DFT results

Task: estimate the AM05 result for Cu4O3 (I41/amd).
Answer: DOS near E_F (about ±0.4 eV) 0.491 states/eV per atom, spin polarization ratio near the Fermi energy 1.35 % and highest spin moment of any atom 0.107 μB
In experiments on Cu4O3 (I41/amd), the ordered moment is 0.46 μB (for Cu, on Cu²⁺, the only magnetic site, by neutron diffraction, on a natural single crystal).

Q: What does rev-vdW-DF2 give for a titanium dopant on a scandium site (Ti_{Sc}) in tetragonal Sc₂NiAl₈ (P4/mmm) (sublattice concentration 1/8) (remark: doubtful: it includes the strain energy of another functional's geometry)?
A: The substitutional energy is 0.4 eV.

Q: What does HSE give for tetragonal Ba₂CoN₂ (I4/mmm)?
A: The net magnetic moment μ is 0.2 Bohr magnetons per atom.

Task: estimate the r²SCAN+rVV10 result for a neutral hydrogen vacancy (V_{H}) in tetragonal BaHAt (P4/nmm) (24-atom host supercell).
Answer: total magnetic moment per cell 1 μB and highest spin moment of any atom 0.027 μB

Q: What does GAM give for a (100) slab of orthorhombic KGeNO (Pca2₁) (8.6 Å slab)?
A: The E_vac − E_VBM is 4.5 eV.

Task: estimate the PET-OMAD-S (machine-learned potential) result for cubic Zr₆In₂N (Fm3̄m).
Answer: ΔE_f -0.7 eV per atom

Task: estimate the GGA-PBEsol result for hexagonal Au₃Ag₂Sn₃ (P6₃/mcm) (remark: without LO-TO splitting).
Answer: highest optical phonon frequency at Γ 162 cm⁻¹

Task: estimate the DFT-LDA result for a (001) slab of orthorhombic BiAlO₃ (Pcca) (14.7 Å slab) (remark: doubtful: it includes the strain energy of another functional's geometry).
Answer: surface energy 1.7 J m⁻²